DFT results

SnZrS2Se2, free-standing 2D crystal, +1.5% biaxial strain in its plane | revPBE | calculated band gap: 0.00 eV
monoclinic MoW2Ge3Si3 (Cm), -0.75% uniaxial strain along [001] | PBEsol | a-axis lattice constant: 7.994 Å | lattice constant b: 4.606 Å | lattice constant c: 7.923 Å | density: 10.05 g/cm^3 | avg. NN distance rNN: 2.604 Å | shortest W nearest-neighbour distance: 2.580 Å
cubic VSrO3 | r2SCAN | net magnetic moment μ: 0.20 μ_B/atom
hexagonal ReWS2Te2 (P-6m2) | optB88-vdW | density of electronic states g(E) within roughly 0.2 eV on either side of the Fermi level: 0.311 states/eV per atom
orthorhombic CoSc3Si2Ge (Pnma) | PBE | E_f: -0.79 eV per atom
orthorhombic SnHfO4 (Pnc2) | SevenNet-0 (machine-learned potential) | atomic volume: 12.4 A^3/atom
rhombohedral CdMgS2 (R-3m) | TASK | conduction-band effective mass: 0.35 m₀
rocksalt InN | PBEsol (remark: doubtful) | atomic volume: 12.5 A^3/atom [measured: InN (P63mc): volume 15.39 Å³/atom (diffraction)]
CrSiTe3, free-standing 2D crystal | PBEsol | electron affinity χ: 4.57 eV
FePtPdNi (Pmmm), -2.4% biaxial strain in the (100) plane | PBEsol | a-axis lattice constant: 3.727 Å | lattice constant b: 3.697 Å | lattice constant c: 3.717 Å | density: 13.49 g/cm^3 | avg. NN distance rNN: 2.621 Å | shortest Pd nearest-neighbour distance: 2.621 Å
tetragonal Pt2Fe3 (P4/mmm), spins alternating (110) planes | PBEsol | density of electronic states g(E) within roughly 0.4 eV on either side of the Fermi level: 1.495 states/eV per atom | maximum local spin moment: 2.695 μB | energy relative to the ferromagnetically initialized state: 185.1 meV per Fe atom
cubic In3AlAs4 (P-43m) | PET-OMat-S (machine-learned potential) | atomic volume: 28.0 A^3/atom
4H-SiC (P63mc) | GLLB-SC | harmonic mean of the directional hole effective masses: 0.741 m₀ [measured: hole mass 1 m_e (4H, density-of-states)]
monoclinic CuLi2TeS3I (Cm), +2% biaxial strain in the (010) plane, other dimensions held | PET-OMat-S (machine-learned potential) | energy relative to the unstrained structure: 3.502 meV atom⁻¹ | avg. in-plane stress (+ = tension): 1.093 GPa
tetragonal AlGa2NAs2 (I-4m2) | PBEsol | density: 4.966 g/cm^3 | avg. NN distance rNN: 2.247 Å | a-axis lattice constant: 3.744 Å | lattice constant c: 15.76 Å | average distance from the N site to its 4 nearest neighbors: 2.097 Å
cubic TiSrO3, on the lattice of BaTiO3 | HSE06 | calculated direct band gap: 3.476 eV [measured: unstrained TiSrO3 (Pm-3m): smallest direct gap 3.85 eV (spectroscopic ellipsometry at room temperature)]
Cd3Ga2SiO8 (Cm) | LDA | conduction-band effective mass: 0.20 m₀
cubic Mn2MgSe4 (Fd-3m) | SevenNet-0 (machine-learned potential) | bulk modulus: 51 GPa
H4NF (P63mc) | PET-MAD-S 1.6 (machine-learned potential) | atomic volume: 10.0 A^3/atom [measured: volume 10.17 Å³/atom (diffraction)]
tetragonal Al5P3As2 (I-4m2) | PET-OMAD-S (machine-learned potential) | lowest optical phonon frequency at Γ (imaginary shown as negative): 75.42 1/cm
VSn2NbTe8 (P2/m) | PBE+D3(BJ) | density: 6.963 g/cm^3 | avg. NN distance rNN: 2.845 Å | a-axis lattice constant: 6.718 Å | lattice constant b: 3.919 Å | lattice constant c: 12.70 Å | lattice angle β of the conventional cell: 90.59 degrees
trigonal ZnMgO2 (P3m1) | PBEsol | static relative permittivity: 7.7
orthorhombic MoTiSe4 (Pmma) | LDA (VWN) | density of electronic states g(E) within roughly 0.4 eV on either side of the Fermi level: 0.622 states/eV per atom
orthorhombic InOF (Fddd) | PET-OMat-S (machine-learned potential) | lowest optical phonon frequency at Γ (imaginary shown as negative): -25.07 1/cm